[HSEsol] CrCoPt6 in #99, biaxial ε∥ = +1%, (001) plane: DOS within ~0.4 eV of EF = 0.617 states/eV per atom, largest local magnetic moment (spin contribution) = 3.450 μ_B
[r2SCAN+D3(BJ)] ZrTe2 in #186: E_f = -1.1 eV/atom [measured: ZrTe2 (P-3m1): formation enthalpy -294.1 kJ/mol (powder, 298.15 K, fluorine combustion calorimetry)]
[r2SCAN+rVV10] CTe2 in #136: electron band mass = 0.61 m₀
[DFT-PBEsol] Zr4NiPt3Ge4 in #6, uniaxial strain ∥ [010]: -3%: mean atomic volume = 16 Å3/atom
[BEEF-vdW] CrCu5 in #8 (remark: doubtful: it includes the strain energy of another functional's geometry): E_f = 0.2 eV/atom
[HISS] ordered Ga0.25Al0.75P0.5Sb0.5 in #38: mean atomic volume = 24 Å3/atom
[DFT-r2SCAN] TiV3Co4Si4 in #6: mean atomic volume = 12 Å3/atom
[r2SCAN+rVV10] PtSnSe3 in #12, +5.4% [100]/[010] shear strain: mean nearest-neighbour distance = 2.486 Å, minimum first-shell coordination distance d_min of Se = 2.459 Å, maximum distance from Se to its first-shell neighbors = 2.584 Å
[MACE-MPA-0 (machine-learned potential)] BaCoS2O8 in #148: Hill shear modulus = 25.35 GPa, VRH-averaged elastic modulus E = 64.20 GPa, single-crystal elastic constant C11 = 103.8 GPa, single-crystal elastic constant C12 = 34.61 GPa, single-crystal elastic constant C13 = 32.48 GPa, single-crystal elastic constant C33 = 44.24 GPa
[PET-MAD-S 1.6 (machine-learned potential)] Fr2HfF6 in #164: lowest zone-center optical phonon frequency (negative if imaginary) = 46.17 cm-1
[MACE-MPA-0 (machine-learned potential)] ordered In0.25Al0.75P0.25Sb0.75 in #25: Debye temperature (elastic) = 261.3 K
[DFT-r2SCAN] BaCdTiSe4 in P21/m: mh* (harmonic average over directions) = 1.111 m₀